DFT results

PtAl<sub>4</sub>Ga intermetallic (P4/mmm, no. 123); rev-vdW-DF2; mean atomic volume 18 Å³/atom
FO<sub>3</sub>SeTl (P2<sub>1</sub>/m, no. 11); r2SCAN meta-GGA; mean Se–neighbor distance (3 nearest neighbors) 1.714 Å
Co<sub>2</sub>FeAl intermetallic (Fm-3m, no. 225), [001] axis strained uniaxially by -3.6%; HSE06 hybrid DFT; DOS within ~0.2 eV of E<sub>F</sub> 0.278 states/eV per atom; spin polarization near the Fermi level 2.82 %; max. atomic spin moment m<sub>s</sub> 3.163 Bohr magnetons; strain energy per atom 9.796 meV per atom; uniaxial tensile stress (negative in compression) -8.095 GPa [experiment: CoFe0.5Al0.5 (Pm-3m): ordered moment = 2.68 μB (film, 10 nm, for Fe, 300 K, XMCD sum rules)]
1T-VS2 (P-3m1), +1.2% uniaxial strain along [11-20]; r2SCAN+D3(BJ); a-axis lattice constant 3.252 Å; c 5.682 Å; theoretical density 3.646 g/cm^3; ⟨d<sub>NN</sub>⟩ 2.348 Å; shortest center-to-vertex distance in the V coordination polyhedron 2.348 Å; longest center-to-vertex distance in the V coordination polyhedron 2.360 Å [experiment: unstrained VS2 (octahedral, P-3m1): a = 3.29, c = 5.66 Å (metal-rich sample)]
scandium aluminum nitride (Sc<sub>5</sub>Al<sub>2</sub>N<sub>7</sub>) (R-3m, no. 166); PET-OMAD-S (machine-learned potential); G<sub>H</sub> 151.0 GPa; polycrystalline Young's modulus (Hill) 368.3 GPa; C<sub>11</sub> 437.9 GPa; C<sub>12</sub> 117.2 GPa; C<sub>13</sub> 102.4 GPa; C<sub>33</sub> 450.1 GPa
CaIrSn<sub>3</sub> intermetallic (I4mm, no. 107); r2SCAN+SOC; mean atomic volume 25 Å³/atom
Br<sub>4</sub>I<sub>2</sub>K<sub>2</sub>Te (I4/m, no. 87), +3% biaxial strain parallel to (001), zero out-of-plane strain; r2SCAN meta-GGA; ⟨d<sub>NN</sub>⟩ 2.958 Å; shortest center-to-vertex distance in the Br coordination polyhedron 2.731 Å; longest center-to-vertex distance in the Br coordination polyhedron 2.731 Å
HgPtCl6 (C2/m); r2SCAN meta-GGA; effective mass of electrons 2.07 m₀
Cr3Si-type GeV<sub>3</sub>; DFT (PBEsol); DOS within ~0.4 eV of E<sub>F</sub> 1.276 states/eV per atom; maximum zone-centre phonon frequency ω<sub>max</sub> of the modelled cell 278.9 1/cm
cadmium tin selenide (CdSnSe<sub>2</sub>) (P4/mmm, no. 123); MS-PBEl; mean atomic volume 25 Å³/atom
AlGa<sub>3</sub>P<sub>2</sub>Sb<sub>2</sub> (P3m1, no. 156); HSE06 hybrid DFT; mean atomic volume 24 Å³/atom
ScTi2InN (P4/mmm); DFT (PBEsol); mean atomic volume 15 Å³/atom
CoNiSc<sub>2</sub>Zn<sub>2</sub>Zr<sub>2</sub> (I4mm, no. 107); HSE06 hybrid DFT; mean atomic volume 17 Å³/atom
AlO<sub>4</sub>Sb (P2<sub>1</sub>/c, no. 14), in the ScSbO<sub>4</sub> lattice; B1WC; theoretical E<sub>g</sub> (direct) 2.121 eV
BrHTeZr (R3m, no. 160); SevenNet-0+D3(BJ) (machine-learned potential); C<sub>44</sub> 9.55 GPa; Poisson's ratio ν<sub>H</sub> in the Hill approximation 0.311
In<sub>4</sub>PSb<sub>3</sub> (Cm, no. 8), [001] axis strained uniaxially by +1%; HISS; theoretical E<sub>g</sub> (direct) 0.336 eV; strain energy per atom 0.928 meV per atom; uniaxial tensile stress (negative in compression) 0.857 GPa
Au6Sb3Te2Se (Cm); mBEEF; DOS within ~0.4 eV of E<sub>F</sub> 0.400 states/eV per atom
rubidium lithium zinc oxide (RbLiZnO<sub>2</sub>) (P3m1, no. 156); DFT (PBEsol); Debye temperature from elastic wave velocities 419.0 K
Cd<sub>3</sub>HgS<sub>2</sub>Te<sub>2</sub> (R3m, no. 160); PET-OMAD-S (machine-learned potential); mean atomic volume 29 Å³/atom
RbK2InCl4 (P2/m), +0.75% biaxial strain in the (001) plane; PET-OMat-S (machine-learned potential); strain energy per atom 0.285 meV per atom; mean in-plane stress (negative in compression) 0.177 GPa
L12 Fe<sub>3</sub>Pt, under biaxial strain of -2.4% in the (110) plane; DFT-LDA; DOS within ~0.2 eV of E<sub>F</sub> 1.295 states/eV per atom; Fermi velocity averaged over the Fermi surface 2.774 10⁵ m/s; spin polarization near the Fermi level -37.45 %; max. atomic spin moment m<sub>s</sub> 2.566 Bohr magnetons [experiment: unstrained Fe3Pt (Pm-3m): ordered moment = 2.7 μB (for Fe)]
AlB2-type B<sub>2</sub>Ti (P6/mmm, no. 191), [11-20] axis strained uniaxially by -2.25%; DFT-LDA; mean atomic volume 8 Å³/atom [experiment: unstrained B2Ti (P6/mmm): volume = 8.55 Å³/atom (diffraction)]
yttrium hafnium nitride (Y<sub>3</sub>HfN<sub>4</sub>) (Cmmm, no. 65); r2SCAN-L; mean atomic volume 14 Å³/atom
indium gallium antimonide (In<sub>4</sub>GaSb<sub>5</sub>) (Imm2, no. 44); HSE12s; theoretical band gap 0.4 eV [experiment: Ga0.2In0.8Sb (alloy, F-43m): band gap = 0.23 eV (polycrystal, 300 K, electrical and optical)]
Zr<sub>4</sub>W intermetallic (I4/m, no. 87); PET-OMat-S (machine-learned potential); mean atomic volume 22 Å³/atom
AlAsB<sub>3</sub>N<sub>3</sub> (Cm, no. 8); r2SCAN meta-GGA; softest optical mode frequency at q = 0 (negative if unstable) 204.1 1/cm
GeS<sub>2</sub>Sb<sub>2</sub>Te<sub>2</sub> (R3m, no. 160), sheared by +1.2% between the [11-20] and [0001] axes; rVV10; strain energy per atom 0.300 meV per atom; shearing stress (τ) 0.281 GPa
V2Rh3Ir3 (P-6m2); DFT (PBEsol); theoretical band gap 0.0 eV
B4CuTi3 (Pmmm, orthorhombic); DFT-LDA; theoretical band gap 0.0 eV
Zn6SnO8 (Fm-3m); DFT (PBEsol); bulk elastic modulus 152 GPa
ilmenite-type NaNbO<sub>3</sub>, under biaxial strain of -2% in the (0001) plane; DFT (PBEsol) (remark: without LO-TO splitting); highest Γ-point phonon frequency 796 1/cm
IrCo2Ga3 (P4/mmm); HSE06 hybrid DFT; DOS within ~0.4 eV of E<sub>F</sub> 0.297 states/eV per atom; spin polarization near the Fermi level -33.33 %; max. atomic spin moment m<sub>s</sub> 1.343 Bohr magnetons